r²SCAN+rVV10 gives Ti₂Zr₂LaBa₃N₈ in Pm a formation energy per atom of -1.62 eV per atom.

r2SCAN gives Nb₂Zr₃Si₃O in P6₃/mcm a formation energy per atom of -1.38 eV per atom.

r²SCAN+rVV10 predicts that (NO₂)SbF₆ (nitryl hexafluoroantimonate) in Cmmm has a formation energy per atom of -1.80 eV per atom.

r²SCAN+U predicts that ZnNiB₂O₆ in R3̄ has a formation energy per atom of -1.84 eV per atom.

r²SCAN+rVV10 gives Al₆Ga₃Sb₅As₄ in C2 a formation energy per atom of -0.36 eV per atom.

r2SCAN gives Ti₂N (dititanium nitride) in Fd3̄m a formation energy per atom of -1.37 eV per atom. As measured, Ti2N (P42/mnm) has a formation enthalpy of -397.4 kJ/mol (handbook value quoted as experimental).

r2SCAN predicts that Ga₄In₈Bi₄O₂₁ in Cm has a formation energy per atom of -1.66 eV per atom.

r2SCAN gives Mo₄CoMgO₈ in F4̄3m a formation energy per atom of -1.89 eV per atom.

r2SCAN predicts that Sn₃Mn₈Ca₄Na₄Sb₅ in Pmm2 has a formation energy per atom of -0.54 eV per atom.

r2SCAN gives body-centered cubic metallic lithium a formation energy per atom of 0.00 eV per atom.

r2SCAN predicts that L12 PdNi₃ in Pm3̄m has a formation energy per atom of 0.04 eV per atom.

r2SCAN gives MgEuSr₂Si₂O₈ in P2/c a formation energy per atom of -3.24 eV per atom.

r²SCAN+U gives V₃TaO₁₀ in P1 a formation energy per atom of -2.48 eV per atom.

r²SCAN+rVV10 predicts that ordered In₀.₇₅Ga₀.₂₅Se₀.₁₂₅S₀.₈₇₅ in Pm has a formation energy per atom of -0.69 eV per atom.

rev-vdW-DF2 gives Bi₂PTeI in R3m a formation energy per atom of -0.16 eV per atom.

r2SCAN predicts that Y3CN in Imm2 has a formation energy per atom of -0.97 eV per atom.

r²SCAN+rVV10 gives GeBrCl₂ in P4/mmm a formation energy per atom of -0.60 eV per atom.

PBEsol predicts that W₃Nb₂Ti₂Si₄N₁₃ in P3m1 has a formation energy per atom of -1.19 eV per atom.

r2SCAN predicts that PtIrCo₄ in P4/mmm has a formation energy per atom of 0.00 eV per atom.

PBEsol gives Cr₂PrSi₂C in P4/mmm a formation energy per atom of -0.48 eV per atom.

HSE06 gives NaLuMg6S8 in R-3m a formation energy per atom of -1.67 eV per atom.

r²SCAN+U gives Ra2BaNiO4 in P4/nmm a formation energy per atom of -2.30 eV per atom.

r2SCAN gives Sn₄RuK₄ in P4/mcc a formation energy per atom of -0.17 eV per atom.

r²SCAN+rVV10 gives SrGe₅P₆Se₁₈ in Pc a formation energy per atom of -0.32 eV per atom.

r2SCAN predicts that LiCuMn5Te8 in P-42m has a formation energy per atom of -0.41 eV per atom.

r2SCAN gives Al7Si2P7 in R3m a formation energy per atom of -0.57 eV per atom.

r2SCAN predicts that Hf3SiN in Cmcm has a formation energy per atom of -1.25 eV per atom.

HSE06+D3 gives AgSi₂As₃ in Imm2 a formation energy per atom of 0.01 eV per atom.

r²SCAN+rVV10 predicts that SnCuMg in F4̄3m has a formation energy per atom of -0.20 eV per atom.

r²SCAN+rVV10 gives PtTeSe in R3m a formation energy per atom of -0.39 eV per atom.

rev-vdW-DF2 gives BiTe5 in Cmcm a formation energy per atom of -0.03 eV per atom.

r²SCAN+rVV10 predicts that Pb₄BaSe₅ in I4/m has a formation energy per atom of -1.00 eV per atom.